orthorhombic ordered MoS₁.₅Te₀.₅ (#44), uniaxial strain ∥ [100]: +1.6% by PBE+D3(BJ) => largest S–ligand distance in the first coordination shell 2.427 Å, average transverse strain -0.307 %
monoclinic O₈SrV₃ (#11) by PBE+U => total magnetic moment per atom 0.08 μB per atom
half-Heusler NiSiTi, under biaxial strain of -3.6% in the (110) plane by PET-MAD-S 1.6 (machine-learned potential) => mean atomic volume 13.4 Å³/atom; vs measured: unstrained NiSiTi (Pnma): volume = 13.19 Å³/atom (diffraction)
Sr2TiNbO6 (P4/mmm) by r2SCAN meta-GGA => N(E) within ~0.2 eV of E_F 0.198 states/eV per atom
cubic Cs₂I₆KSc (#225) by DFT (PBEsol) => calculated direct gap E_g,dir 2.372 eV
orthorhombic Cd₂HgSTe₂ (#44), uniaxial strain ∥ [001]: -0.8% by Stillinger-Weber (force field) => strain energy E_s 0.274 meV atom⁻¹, uniaxial stress (tension positive) -0.352 GPa
monoclinic Al₂GaInP₄ (#6), uniaxial strain ∥ [010]: +0.75% by DFT (PBEsol) => reciprocal of the direction-averaged inverse hole effective mass 0.365 mₑ, strain energy E_s 0.416 meV atom⁻¹, uniaxial stress (tension positive) 0.856 GPa
monoclinic CN₂Nb₄Si (#12) by SCAN => calculated bandgap 0.00 eV
FeAs (P63/mmc), started as wurtzite by DFT (PBEsol) (remark: not the ground state) => mass per unit volume 6.583 g/cc, avg. NN distance r_NN 2.312 Å, a-axis lattice constant 4.005 Å, c-axis length 4.749 Å, minimum Fe–neighbor distance d_min 2.312 Å; vs measured: FeAs (Pnma): density = 7.85 g/cm³ (300 K)
spinel N₄Zr₃ by MACE-MPA-0+D3(BJ) (machine-learned potential) => mean atomic volume 13.5 Å³/atom; vs measured: N4Zr3 (I-43d): volume = 10.94 Å³/atom (diffraction)
orthorhombic Fe₂Ni₃Pt₃ (#65), under an applied pressure of 15 GPa by DFT (PBE) => calculated bandgap 0.00 eV
CuPt-ordered In₀.₅Ga₀.₅Sb (#160), under an applied pressure of 1 GPa by DFT (PBEsol) => mean atomic volume 31.0 Å³/atom
tetragonal Al₂FeLa₃O₉ (#123) by SevenNet-0 (machine-learned potential) => K_0 182 GPa
theta-Al₂O₃, under biaxial strain of -1.5% in the (001) plane by SevenNet-l3i5 (machine-learned potential) => strain energy E_s 5.186 meV atom⁻¹, half-trace of the in-plane stress tensor (compression negative) -5.685 GPa
monoclinic PtS₄Zr (#10) by rev-vdW-DF2 (remark: doubtful: it includes the strain energy of another functional's geometry) => E_f -1.08 eV/atom
monoclinic Cl₂Mn (#12), under biaxial strain of -3.6% in the (001) plane by rVV10 => total magnetic moment per atom 0.00 μB per atom